Calculated properties

DFT (LDA) gives an isolated sheet of Mo2Se3Te an ionization energy of 5.4 eV.
DFT-PBEsol predicts that Na3TlTe3 [Pm-3m] (remark: doubtful) has a density of states within about 0.4 eV of the Fermi level of 0.474 states/eV per atom.
DFT-PBE predicts that a (100) surface slab of TiSi (about 13 Å thick, with Cu for the outermost Si) has a magnetic moment of 0.1 μB per atom.
DFT-r2SCAN gives O3-type NaCrS2 [R-3m, rhombohedral] a volume of 18 Å³ per atom. In experiments on it, the volume is 17.67 Å³/atom (4 K, diffraction).
DFT (LDA) gives fcc Ag (remark: doubtful) a density of states within about 0.4 eV of the Fermi level of 0.306 states/eV per atom.
vdW-DF2 gives N substituting for H in δ-TiH2 (1 in 16) a density of states within about 0.4 eV of the Fermi level of 0.434 states/eV per atom.
DFT-r2SCAN gives CoNi2Si6 [Fmmm, orthorhombic] a volume of 13 Å³ per atom.
DFT-r2SCAN gives a neutral missing Ge atom in Hf3Ge2 [P4/mbm, tetragonal] (30-atom cell) a density of states within about 0.4 eV of the Fermi level of 0.638 states/eV per atom.
DFT-HSE06 gives a neutral interstitial H atom in hexagonal graphite (C) (48-atom cell) a computed widest gap near the Fermi level of 0.393 eV, a computed gap between filled and empty levels of 0.393 eV and a largest spin moment on one atom of 0.092 μB. When undoped C (graphite, P63/mmc) is measured, the band gap is 0.0 eV (0 K).
DFT-PBE gives a (110) slab of MnZn [Pm-3m, cubic] (4.2 Å film) (remark: not the ground state) a work function of 4.4 eV.
DFT (LDA) predicts that ScTaS6 [Pm, monoclinic] has a volume of 18 Å³ per atom.
HSE06@PBE gives a (10-10) slab of InGaS3 [R32, rhombohedral] (7.4 Å film) an ionization energy of 7.0 eV.
DFT (LDA) predicts that an isolated sheet of WMoSe2Te2 [Pmn2_1, orthorhombic] (1 layer) (remark: doubtful: it includes the strain energy of another functional's geometry) has a formation energy of -0.3 eV per atom.
optB88-vdW gives a (0001) surface slab of Al2O3 (about 9 Å thick, with V for the outermost Al) a magnetic moment of 0.2 μB per atom.
optB88-vdW gives a (11-20) slab of GaAl2As3 [P3m1, trigonal] (8.0 Å film) an ionization energy of 5.4 eV.
PBE+D3(BJ) predicts that Mo substituting for W in NbWS2Se2 [P-6m2, hexagonal] (1 in 4) has a substitution energy of -0.2 eV.
PBE+D3 gives a (11-20) slab of CdZnS2 [P3m1, trigonal] (7.9 Å film) a computed smallest direct gap of 2.220 eV.
HSE06@PBE predicts that a (100) slab of Ga5P2As3 [Imm2, orthorhombic] (3.9 Å film) has an ionization energy of 5.8 eV.
DFT (LDA) predicts that a (100) surface slab of Ag3Sn (about 7 Å thick, with Ni for the outermost Ag) has a work function of 4.8 eV.
DFT-r2SCAN predicts that Al5Ga3PAs7 [Cm, monoclinic] has a volume of 23 Å³ per atom.
DFT-PBEsol predicts that Cu3Al2InO6 [C2/m, monoclinic] has a bulk modulus of 164 GPa.
LDA+U predicts that the (110) surface of anatase TiO2 [I41/amd] (5.3 Å film) has an electron affinity of 4.2 eV. In experiments on TiO2 (anatase, I41/amd), the electron affinity is 4.1 eV (conduction band minimum relative to vacuum).
PET-OMat-S (machine-learned potential) gives As substituting for Si in α-WSi2 (1 in 18) a substitution energy of 1.2 eV.
PET-OMat-S (machine-learned potential) predicts that Si3Ge2C [Pm, monoclinic] has a volume of 17 Å³ per atom.